First-principles data

[r²SCAN] CaGaLiN₂ (P2₁/c), cobalt-for-lithium substitution, 25% Co-doped: calculated widest gap near the Fermi level = 0.926 eV, calculated gap between filled and empty levels = 0.926 eV
[GGA-PBEsol] CdF2 (P42/mnm): calculated widest gap near the Fermi level = 2.778 eV, calculated gap between filled and empty levels = 2.778 eV; vs expt.: CdF2 (cubic fluorite, Fm-3m): band gap 8.0 eV
[HSE06] monoclinic Gd₂O₃: calculated widest gap near the Fermi level = 5.099 eV, calculated gap between filled and empty levels = 5.099 eV, largest spin moment on one atom = 6.857 μB; vs expt.: optical gap 5.1 eV (roughly, at an unstated temperature, by electron energy-loss spectroscopy, on a thinned polycrystal)
[GGA-PBEsol] SrYCuS3 (Cmcm), Cd substituting for Y, 1 in 6: calculated widest gap near the Fermi level = 1.322 eV, calculated gap between filled and empty levels = 0.000 eV